Simulation summary

* ZnCdSeTe (Pmm2, #25): Stillinger-Weber (force field) average volume per atom 28.0 Å³ per atom
* SiS (Cmc21), +1% biaxial strain in the (010) plane: r²SCAN+D3(BJ) average volume per atom 22.2 Å³ per atom
* PtAu2Al (I-4m2): vdW-DF-C09 average volume per atom 16.0 Å³ per atom
* Au$_4$PdY (R3m, #160): PBEsol average volume per atom 18.4 Å³ per atom
* Sb2Ga2S5Se (C2): LDA average volume per atom 23.7 Å³ per atom
* ZrHf$_2$Ba$_3$O$_9$ (Cmmm, #65): SevenNet-l3i5 (machine-learned potential) average volume per atom 15.0 Å³ per atom
* In$_3$BP$_3$Sb (Amm2, #38): AM05 average volume per atom 23.4 Å³ per atom
* Ni$_2$LaCaSi$_4$ (Amm2, #38), at 4 GPa: PET-MAD-S 1.6 (machine-learned potential) average volume per atom 16.6 Å³ per atom
* L12 Ir$_3$V: r2SCAN average volume per atom 13.8 Å³ per atom; vs experimental value: volume 13.85 Å³/atom (diffraction)
* zinc blende aluminium nitride, -3% biaxial strain in the (001) plane: PET-OMat-S (machine-learned potential) average volume per atom 10.3 Å³ per atom; vs experimental value: unstrained AlN (P63mc): volume 10.43 Å³/atom (diffraction)
* Ir$_3$Cr (R-3m, #166): MACE-MPA-0 (machine-learned potential) average volume per atom 14.0 Å³ per atom
* Mg2Zn2SeS3 (C2): PBEsol average volume per atom 21.6 Å³ per atom
* RuMnNb$_2$ (Fm-3m, #225): HSE12 average volume per atom 14.9 Å³ per atom
* LaFClI (R3m), -0.75% biaxial strain in the (0001) plane: rVV10 average volume per atom 27.5 Å³ per atom
* cubic gallium(III) nitride, +2% biaxial strain in the (110) plane: r2SCAN average volume per atom 11.8 Å³ per atom; vs experimental value: unstrained GaN (P63mc): volume 11.52 Å³/atom (diffraction)
* Al$_2$InSc$_3$N$_6$ (P-3m1, #164): r2SCAN average volume per atom 10.6 Å³ per atom